[PBE] NaAgO [I4/mmm], started as I4/mmm: average volume per atom = 18 A^3/atom; vs observed: volume = 17.43 Å³/atom (diffraction)
[PW91] Li₄H₃O₃Cl [P2₁/m]: average volume per atom = 12 A^3/atom
[PET-OMat-S (machine-learned potential)] ordered In₀.₅Ga₀.₅N [P3m1], P3m1 atomic arrangement with 25% mixed pairs: average volume per atom = 14 A^3/atom
[EAM (force field)] CoAl₄ [I4/mmm]: average volume per atom = 15 A^3/atom
[rev-vdW-DF2] ordered GeS₀.₂₅Se₁.₇₅ [P3m1]: average volume per atom = 23 A^3/atom
[MACE-MPA-0 (machine-learned potential)] ZnCdSn2O6 [R3]: average volume per atom = 13 A^3/atom
[PBE] ordered Hg₀.₅Zn₀.₅Se [R3m]: average volume per atom = 27 A^3/atom
[r2SCAN] MoNb₂CN₂ [P3m1]: average volume per atom = 11 A^3/atom
[PET-OMAD-S (machine-learned potential)] rhombohedral LaGaO3 [R-3c], +1.5% biaxial strain in the (0001) plane: average volume per atom = 12 A^3/atom; vs observed: unstrained LaGaO3 (R-3c): volume = 11.91 Å³/atom (diffraction)
[PBEsol] GaAlO3 [Cm], +0.75% biaxial strain in the (001) plane: average volume per atom = 10 A^3/atom
[PET-OMAD-S (machine-learned potential)] Ga₃PAs₂ [Imm2], -1.5% strain applied along the [001] axis: average volume per atom = 22 A^3/atom
[r2SCAN+D3(BJ)] cubic In₂Ge₂O₇, at 6 GPa: average volume per atom = 10 A^3/atom; vs observed: In2Ge2O7 (C2/m) at ambient pressure: volume = 12.54 Å³/atom (diffraction)
[optB88-vdW] WMo₂ReS₈ [Pmm2], -0.75% strain applied along the [001] axis: average volume per atom = 18 A^3/atom
[PET-OMat-S (machine-learned potential)] PdNiSn₂ [Pmn2₁]: average volume per atom = 18 A^3/atom
[PBEsol] TiTaAl₂ [Amm2], (010) biaxial strain, ε = +2%: average volume per atom = 17 A^3/atom
[SevenNet-l3i5+D3(BJ) (machine-learned potential)] Ga4Te2SeS [P3m1]: average volume per atom = 27 A^3/atom